DFT results

Crystal	Space group	experiment	Method	Remark	Bulk/shear modulus ratio	Longitudinal elastic wave velocity (v$_{l}$) [km/s]	Transverse sound velocity [km/s]	Average speed of sound [km/s]	T$_{D}$ [K]	Minimal lattice thermal conductivity (k$_{min}$) [W m⁻¹ K⁻¹]
TiFe$_{6}$Al$_{6}$	Immm, #71	-	DFT-r2SCAN	metallic, and in good metals electrons carry most of the heat	1.42	7.13	4.30	4.75	595	1.5
Sc$_{3}$ZrZn$_{4}$	P4/mmm, #123	-	DFT-r2SCAN	metallic, and in good metals electrons carry most of the heat	1.78	5.33	3.02	3.36	379	0.91
TaIr$_{2}$Zn	Pmmm, #47	-	DFT-r2SCAN	metallic, and in good metals electrons carry most of the heat	2.41	4.80	2.48	2.78	337	0.90
Ca4MgSn3	I4/mcm	-	DFT-r2SCAN	metallic, and in good metals electrons carry most of the heat	2.03	4.08	2.22	2.48	242	0.51
KGe$_{2}$V$_{3}$O$_{9}$	P6$_{3}$/mmc, #194	-	r²SCAN+U	-	2.06	6.66	3.62	4.03	503	1.4
Sc$_{4}$SnC$_{2}$Te	P$\bar{6}$m2, #187	-	DFT-r2SCAN	metallic, and in good metals electrons carry most of the heat	1.59	6.07	3.55	3.94	445	1.1
Ti$_{3}$TaNb	C2/m, #12	-	DFT-r2SCAN	metallic, and in good metals electrons carry most of the heat	3.69	4.75	2.12	2.39	274	0.74
PtCu	P-6m2	PtCu (R-3m): Debye temperature 313.6 K (calorimetric, specific heat below 30 K)	DFT-r2SCAN	metallic, and in good metals electrons carry most of the heat	2.81	4.51	2.21	2.49	310	0.87
Mn$_{2}$AlSi	Pmmm, #47	-	DFT-r2SCAN	metallic, and in good metals electrons carry most of the heat	1.36	6.56	4.00	4.41	559	1.5
Ti$_{2}$NbAl	Cmcm, #63	-	DFT-r2SCAN	metallic, and in good metals electrons carry most of the heat	2.15	6.38	3.41	3.81	444	1.1
rhombohedral perovskite KNbO$_{3}$	-	-	DFT-r2SCAN	-	3.02	6.25	2.99	3.37	426	1.2
AgSnTeO$_{6}$	C2/c, #15	-	DFT-r2SCAN	-	2.29	4.88	2.57	2.87	364	1.0
BiGaTe$_{2}$	R$\bar{3}$m, #166	-	r²SCAN+rVV10	-	1.23	3.33	2.08	2.29	219	0.43
Ca$_{5}$AgAl$_{2}$	I4/mcm, #140	-	DFT-r2SCAN	metallic, and in good metals electrons carry most of the heat	2.46	4.27	2.19	2.46	233	0.49
MgNb$_{2}$Ni$_{9}$	P4/mmm, #123	-	DFT-r2SCAN	metallic, and in good metals electrons carry most of the heat	2.03	6.17	3.36	3.75	489	1.4
CaIrGaAl	C2/m, #12	-	DFT-r2SCAN	metallic, and in good metals electrons carry most of the heat	1.64	4.07	2.36	2.62	289	0.67
CaFeO3	P21/c	-	r²SCAN+U	-	1.94	8.06	4.45	4.96	670	1.9
YVSeS3	P-1	-	r²SCAN+rVV10	-	1.90	3.16	1.76	1.96	199	0.43
AgZnF$_{3}$	R$\bar{3}$, #148	-	DFT-r2SCAN	-	7.57	4.14	1.39	1.58	196	0.67
ZrNbSb	I4/mmm, #139	-	DFT-r2SCAN	metallic, and in good metals electrons carry most of the heat	3.11	4.88	2.32	2.61	280	0.69
Fe2CrO4	P41	-	r²SCAN+U	-	2.75	7.56	3.74	4.20	569	1.7
Ca4Mg3Zn	P4/mmm	-	DFT-r2SCAN	metallic, and in good metals electrons carry most of the heat	1.76	4.87	2.77	3.08	297	0.61
Ag2PdF4	P21/c	-	DFT-r2SCAN	-	5.53	3.29	1.26	1.42	175	0.55
Ta$_{4}$ZnAlC$_{2}$	P$\bar{6}$m2, #187	-	DFT-r2SCAN	metallic, and in good metals electrons carry most of the heat	1.77	5.35	3.04	3.38	415	1.1